MACE-MPA-0 (machine-learned potential) gives MnFe₅Ni₆ [#123] a volume of 11.4 Å3/atom. LDA predicts that Al₃Ga₅N₈ [#25] has a volume of 10.4 Å3/atom. Stillinger-Weber (force field) gives Zn4SSe2Te [P3m1] (+1.6% biaxial strain in the (0001) plane) a volume of 24.1 Å3/atom. RPBE gives TaC [#216] a volume of 14.3 Å3/atom. In the lab, TaC (Fm-3m) shows a volume of 11.04 Å³/atom (diffraction). PBEsol predicts that GeSiN₂O [#4] has a volume of 13.0 Å3/atom. MACE-MPA-0 (machine-learned potential) predicts that Sr₂ZrRuO₆ [#12] (-1.5% uniaxial strain parallel to [100]) has a volume of 13.4 Å3/atom. PET-OMat-S (machine-learned potential) predicts that Li2FeCuO4 [I-4m2] has a volume of 8.9 Å3/atom. PBE predicts that LiMnAsO₄ [#82] has a volume of 14.1 Å3/atom. PET-MAD-S 1.6 (machine-learned potential) predicts that Sn [#221] has a volume of 28.6 Å3/atom. In experiments on Sn (I41/amd), the volume is 27.05 Å³/atom (diffraction). PBE predicts that rock-salt NaF has a volume of 12.9 Å3/atom. When it is measured, the volume is 12.49 Å³/atom (341 K, diffraction). PET-MAD-S 1.6 (machine-learned potential) gives GeSi₃ [#156] a volume of 20.8 Å3/atom. PET-OMat-S (machine-learned potential) predicts that PdNi₆ [#71] has a volume of 11.5 Å3/atom. LDA predicts that rock-salt AlSb [#225] has a volume of 22.6 Å3/atom. As measured, AlSb (F-43m) has a volume of 28.86 Å³/atom (diffraction). Buckingham (force field) predicts that brookite TiO₂ [#61] has a volume of 10.6 Å3/atom. When it is measured, the volume is 10.72 Å³/atom (diffraction). PBE predicts that Dy4NiGa12 [Im-3m] has a volume of 18.6 Å3/atom. PW91 predicts that Sc₂GaAl₃N₆ [#156] has a volume of 9.8 Å3/atom. PBEsol predicts that ScTiN2 [R-3m] has a volume of 10.1 Å3/atom. PBEsol gives Si₂GeSn [#25] (+2% uniaxial strain parallel to [001]) a volume of 24.1 Å3/atom. r2SCAN+rVV10 predicts that WTi2Se6 [C2/m] has a volume of 21.3 Å3/atom. LDA gives NaYNi₄Si₂ [#187] a volume of 15.5 Å3/atom. PBEsol predicts that Cr [Im-3m] has a volume of 11.2 Å3/atom. In the lab, it shows a volume of 11.99 Å³/atom (diffraction). PBEsol gives Ta₂O₅ [#25] a volume of 12.4 Å3/atom. As measured, Ta2O5 (Pmmm) has a volume of 12.73 Å³/atom (diffraction). GFN1-xTB (tight binding) predicts that WS₃ [#191] (pressure: 4 GPa) has a volume of 26.4 Å3/atom. PBE+D3(BJ) gives β-H₂CdO₂ (under biaxial strain of -0.5% in the (0001) plane) a volume of 9.9 Å3/atom. In experiments on unstrained H2CdO2 (Cm), the volume is 9.85 Å³/atom (diffraction).